DFT results

Within RPBE, SnSi2Ge3 (Cm) (Cm order with 44% unlike pairs) is found to have a theoretical bandgap of 0.00 eV. InAlN2 (P3m1, #156) (P = 3 GPa) was studied in PET-OMat-S (machine-learned potential), where its minimum optical phonon frequency ω_min at the Γ point (imaginary modes negative) equals 146.2 cm^-1. Within DFT (PBEsol), Ti2Ga2SnGe (P4mm, #99) (under uniaxial strain of +1% in the [110] direction, other dimensions fixed) is found to have a theoretical bandgap of 0.00 eV. Within DFT (PBE), α-plumbous fluoride (Pnma, #62) is found to have an atomic volume of 17.0 Å³ per atom. Experiment gives PbF2 (Pnma) a volume of 16.01 Å³/atom (diffraction). Within DFT (PBE), HfNbC2 (P4/mmm, #123) is found to have a density of states N(E) averaged over approximately EF ± 0.4 eV of 0.302 states/eV per atom. CoNiSi2 (Pmn21, #31) was studied in DFT (PBEsol), where its lattice constant a equals 3.139 Å, its b equals 5.165 Å, its lattice parameter c equals 5.718 Å, its ρ_calc equals 6.226 g cm⁻³, its avg. NN distance rNN equals 2.255 Å and its distance from silicon to the closest atom in its first coordination shell equals 2.241 Å. Within RPBE, Na3AgS2 (Ibam, #72) (ε_biax = +0.5% in the (001) plane) is found to have a me* of 0.38 m_0. Within DFT (PBEsol), Mg2ScTa (Pmm2) (+2.4% biaxial strain in the (001) plane) is found to have a theoretical bandgap of 0.00 eV. Zr3Al3C5 (P63/mmc, #194) (ε_biax = -3.6% in the (11-20) plane) was studied in DFT (PBEsol), where its lattice constant a equals 3.263 Å, its lattice parameter c equals 26.48 Å, its ρ_calc equals 5.486 g cm⁻³, its avg. NN distance rNN equals 2.084 Å, its distance from carbon to the closest atom in its first coordination shell equals 1.910 Å and its maximum distance from C to its first-shell neighbors equals 2.345 Å. Experiment gives unstrained Zr3Al3C5 (P63/mmc) a = 3.347, c = 27.642 Å (powder, X-ray diffraction) and a density of 5.02 g/cm³ (ceramic). murashkoite (iron(III) phosphide) was studied in DFT (PBEsol), where its atomic volume equals 11.0 Å³ per atom. Experimentally, FeP (Pnma) has a volume of 11.80 Å³/atom (diffraction). AgBiO2 (C2/c, #15) was studied in DFT (PBE), where its minimum optical phonon frequency ω_min at the Γ point (imaginary modes negative) equals 25.96 cm^-1. ZrSi3O8 (P-4m2, #115) (ε_biax = +3% in the (001) plane) was studied in DFT (PBEsol), where its lattice constant a equals 5.641 Å, its lattice parameter c equals 7.666 Å, its ρ_calc equals 2.066 g cm⁻³, its avg. NN distance rNN equals 1.654 Å, its distance from oxygen to the closest atom in its first coordination shell equals 1.619 Å and its maximum distance from O to its first-shell neighbors equals 1.641 Å.